With WC, we obtain for GaBP2 [P3m1, no. 156] a formation energy of -0.16 eV/atom.
Calculations on BaSr2Ti3O9 [P4/mmm, no. 123] (-0.5% (100) biaxial strain) with DFT (r2SCAN) yield a theoretical band gap of 2.23 eV.
With DFT-PBEsol, we obtain for Sc4GeSe3 [Pmmm, no. 47] a theoretical band gap of 0.00 eV.
Calculations on CaGa2Se2Te2 [Cccm, no. 66] (+2.4% (001) biaxial strain) with PET-OMAD-S (machine-learned potential) yield a volume of 28.4 Å³/atom.
Calculations on H4PbAsCl3 [R3, no. 146] with PET-MAD-S 1.6+D3(BJ) (machine-learned potential) yield a lowest optical phonon at the zone centre (negative if imaginary) of -151.3 cm⁻¹.
With PET-OMat-S (machine-learned potential), we obtain for Mn2Rh3Sb [P-3m1, no. 164] a shear modulus (Hill average) of 41.28 GPa, a Young's modulus (Hill average) of 114.4 GPa, an elastic constant C11 of 259.3 GPa, an elastic constant C12 of 132.5 GPa, an elastic constant C13 of 110.3 GPa and an elastic constant C33 of 284.5 GPa.
With DFT (r2SCAN), we obtain for La5AgS8 [I-4, no. 82] (-0.8% (100) biaxial strain) a mean electron effective mass of 0.79 m_e.
Calculations on Ba2CaNb3O9 [P-3m1, no. 164] with MACE-MPA-0 (machine-learned potential) yield an elastic constant C44 of 80.90 GPa, a Poisson's ratio (Hill average) of 0.323, a longitudinal speed of sound in a polycrystal of 6.562 km/s, a transverse speed of sound in a polycrystal of 3.357 km/s and an elastic Debye temperature of 465.5 K.
Calculations on C9H7As3 [P-1, no. 2] (pressure: 1 GPa) with rVV10 (remark: without LO-TO splitting) yield a highest zone-center phonon frequency of 3124 cm-1.
With mBEEF, we obtain for UPdSb2 [P4/nmm] (remark: doubtful: it includes the strain energy of another functional's geometry) a formation energy of -0.41 eV/atom.
With DFT-PBEsol, we obtain for Mo3Ta5 [P4/mmm, no. 123] a density of 14.92 g/cm³, a mean distance to the nearest neighbour of 2.749 Å, a lattice constant a of 3.208 Å, a lattice constant c of 12.90 Å and a mean distance from the Ta site to its first shell of neighbours of 2.954 Å.
With DFT (LDA), we obtain for La5As3 [P63/mcm, no. 193] (remark: doubtful: it includes the strain energy of another functional's geometry) a formation energy of -1.15 eV/atom.
With MS2, we obtain for K2ScH5 [P4/mmm, no. 123] a volume of 19.5 Å³/atom.
With DD-RSH-CAM, we obtain for tetragonal lanthanum orthovanadate [I41/amd, no. 141] a theoretical smallest direct gap of 6.226 eV.
With MACE-MPA-0 (machine-learned potential), we obtain for gamma-magnesium dihydride (uniaxial [010] strain of -1.6%) a volume of 10.0 Å³/atom. As measured, unstrained MgH2 (P42/mnm) has a volume of 10.27 Å³/atom (diffraction).
With DFT (r2SCAN), we obtain for Nb2C [P-3m1] (+2% biaxial strain in the (11-20) plane) a lattice constant a of 3.171 Å, a lattice constant c of 5.082 Å, a density of 7.544 g/cm³, a mean distance to the nearest neighbour of 2.198 Å, a shortest distance from Nb to its first shell of neighbours of 2.198 Å and a longest distance from Nb to its first shell of neighbours of 2.238 Å. As measured, unstrained Nb2C (Mo2C type, P-3m1) has a = 3.122, c = 4.964 Å and a density of 7.85 g/cm³ (x-ray).